We ran HSE06 on ordered CuIn0.5Al0.5S1.5Te0.25Se0.25 [No. 1] (at 1.5 GPa) and found that its d_max from S to its first coordination shell is 2.489 angstrom and its volume change is -2.110 %.
We ran PBEsol on Cs2RuCl5Br [No. 107] (+1.5% uniaxial strain along [100], other dimensions held) and found that its total magnetic moment per atom is 0.2 μB/atom.
When Hf3Co2Ni2Si5 [No. 25] (at 12 GPa) is calculated with HSE06, the computed energy band gap is 0.0 eV.
When Ca6Tl2O [No. 225] is calculated with HSE06, the cell volume per atom is 28 Å³/atom.
We ran PBEsol on La3Rh4Ge4 [No. 71] (+3% biaxial strain in the (001) plane) and found that its density of states within about 0.4 eV of the Fermi energy is 0.656 states/eV per atom, its ΔE vs. the undeformed cell is 18.13 meV atom⁻¹ and its average in-plane stress (σxx + σyy)/2 (tensile > 0) is 4.623 GPa.
When ordered Ba2Sn0.75Ge0.25P2 [No. 1] (-1.6% biaxial strain in the (001) plane) is calculated with PET-OMat-S (machine-learned potential), the cell volume per atom is 32 Å³/atom.
We ran HSE06 on Ba2CuFeO3S [No. 129] and found that its largest on-site spin moment is 4.132 μB.
We ran HSE06+D3 on CTe2 [No. 60] (-2.4% biaxial strain in the (001) plane) and found that its d_max from Te to its first coordination shell is 1.896 angstrom.
When Fe2CoSn [No. 216] is calculated with PET-OMat-S (machine-learned potential), the ΔEf is 0.0 eV per atom.
When Ge5Si10C [No. 156] (+1% biaxial strain in the (0001) plane) is calculated with PBEsol, the cell volume per atom is 20 Å³/atom.
We ran HSE06+D3 on N [No. 194] (+2% biaxial strain in the (0001) plane, other dimensions held) and found that its average nearest-neighbor distance is 1.102 angstrom, its distance from nitrogen to the closest atom in its first coordination shell is 1.102 angstrom and its d_max from N to its first coordination shell is 1.102 angstrom.
We ran PET-OMAD-S (machine-learned potential) on CaSc2O4 [Pnma] (+3% uniaxial strain along [010]) and found that its cell volume per atom is 12 Å³/atom. Experiment gives unstrained CaSc2O4 (Pnma) a volume of 11.80 Å³/atom (diffraction).
When Al3B4N5As2 [Imm2] is calculated with PBEsol, the density of states within about 0.4 eV of the Fermi energy is 0.113 states/eV per atom.
We ran LDA on CuAsTe3 [No. 36] and found that its ΔEf is 0.0 eV per atom.
We ran PBEsol on TaAsSe [No. 129] and found that its ΔEf is -0.2 eV per atom.
When Zn2Fe3Ge [No. 166] (spins up-up-down) is calculated with LDA, the total magnetic moment per atom is 0.2 μB/atom.
We ran HSE06 on Lu5FeAg4 [No. 123] and found that its computed energy band gap is 0.0 eV.
We ran PBEsol on Ta2Nb4FeIr [Pm] and found that its mean Nb-site bond distance (CN = 14) is 2.948 angstrom.
When ScMnNS [P4/mmm] is calculated with mBEEF, the reflectance R at λ = 589 nm is 24.70 %, the real part of the complex refractive index at 589 nm is 2.824, the imaginary part of the refractive index at 589 nm is 0.615, the real part of the complex refractive index at 193 nm is 2.018 and the imaginary part of the refractive index at 193 nm is 1.777.
We ran r2SCAN on KIrO2 [P-3m1] and found that its ΔEf is -1.0 eV per atom.
When Fe2Rh3Ge [No. 164] (on the lattice of Fe2Co3Ge) is calculated with MS1, the density of states within about 0.4 eV of the Fermi energy is 0.674 states/eV per atom, the spin polarisation of the electronic states near the Fermi level is -58.29 % and the largest on-site spin moment is 3.047 μB.
We ran PBEsol on CaZrPb2O6 [No. 216] (on the lattice of CaTiPb2O6) and found that its computed energy band gap is 3.0 eV.
We ran PBEsol on Al2SnGeO7 [No. 8] and found that its cell volume per atom is 12 Å³/atom.
We ran HSE06 on ordered Ba0.5Ca0.5O [No. 123] and found that its computed energy band gap is 3.5 eV.
When C9H6AuClN3PS3 [No. 2] (at 2 GPa) is calculated with r2SCAN+D3(BJ), the cell volume per atom is 12 Å³/atom. In experiments on C9H6AuClN3PS3 (P-1) at ambient pressure, the volume is 14.09 Å³/atom (100 K, diffraction).
We ran HSE06 on LaAlTiO5 [C2/c] (-3% biaxial strain in the (001) plane) and found that its computed energy band gap is 5.2 eV.
We ran PET-OMat-S (machine-learned potential) on HfPdCu [No. 107] and found that its cell volume per atom is 16 Å³/atom.
We ran PBEsol on Cu2Au2Sn [P3m1] and found that its computed energy band gap is 0.0 eV.
When BaAl2ZrO6 [P21/c] (at 10 GPa) is calculated with PBEsol, the cell volume per atom is 13 Å³/atom.
We ran rVV10 on GeBi2Te4 [No. 166] (+2% biaxial strain in the (10-10) plane, other dimensions held) and found that its computed energy band gap is 0.6 eV. Experiment gives unstrained GeBi2Te4 (R-3m) a band gap of 0.2 eV (0 K).
When CdZr3S [No. 63] is calculated with r2SCAN, the ΔEf is -0.8 eV per atom.
When MgCdZnTe3 [No. 186] is calculated with SCAN+rVV10, the ΔEf is -0.6 eV per atom.